Simulation summary

crystal	symmetry	system	functional	remark	result	experimental value
Nb₃V₂N₅	C2/m	-	DFT (PBE)	not the ground state	volume 10.1 Å³ per atom	-
AuCrTe₂	P3̄m1	-	RPBE	not the ground state	density of states within about 0.2 eV of the Fermi level 0.355 states/eV per atom; mean Fermi velocity 5.225 10⁵ m/s; spin polarisation near the Fermi level 31.89 %; largest spin moment on one atom 3.270 μB	-
fluorite-type ScH2	Fm-3m	-	DFT (LDA)	-	formation energy -0.88 eV per atom	formation enthalpy = -200 kJ/mol
SnGe₅S₆	Pm	-	DFT (PBEsol)	-	mean distance from the S site to its 6 nearest neighbours 2.737 Å	-
Co₂PtNiSi₄	Pm	-	DFT (LDA)	-	density of states within about 0.2 eV of the Fermi level 0.261 states/eV per atom	-
Cs₂AuSbCl₆	P4/mmm	external pressure of 1 GPa	optB88-vdW	doubtful	density of states at the Fermi level 0.159 states/eV per atom	-
ordered Si₀.₇₅Ge₀.₂₅O₂	R3̄	+3% (0001) biaxial strain	rigid-ion Morse (force field)	-	energy relative to the unstrained cell 13.54 meV/atom; mean in-plane stress, positive in tension 7.984 GPa	-
ordered Ge₀.₇Si₀.₃	R3m	-	GFN1-xTB (tight binding)	doubtful: the gap is so narrow that the bands may be inverted	electron effective mass 0.34 electron masses	-
GdZnPb	P63/mmc	-	SevenNet-l3i5 (machine-learned potential)	doubtful: it relaxed to a cell whose proportions differ from the given one's by over 8%	shear modulus (Hill average) 13.16 GPa; Young's modulus (Hill average) 36.41 GPa; elastic constant C11 79.88 GPa; elastic constant C12 58.08 GPa; elastic constant C13 44.96 GPa; elastic constant C33 48.11 GPa	-
TaVO₅	I4mm	external pressure of 16 GPa	PET-OMAD-S (machine-learned potential)	-	volume 14.9 Å³ per atom	TaVO5 (Pnma) at ambient pressure: volume = 16.19 Å³/atom (diffraction)
bcc indium metal	-	initial space group I4/mmm	DFT (PBE)	-	density 6.938 g/cm³; mean distance to the nearest neighbour 3.293 Å; lattice constant a 3.802 Å; shortest distance from In to another atom 3.293 Å	In (phase not stated): density = 7.28 g/cm³ (4.2 K)
WS2	P63/mmc	+3.6% biaxial strain in the (0001) plane	DFT (LDA)	-	hole mass (harmonic mean over directions) 0.535 m_e	WS2 (single layer, P63/mmc): hole mass = 0.4 m_e (monolayer, film, 110 K, ARPES)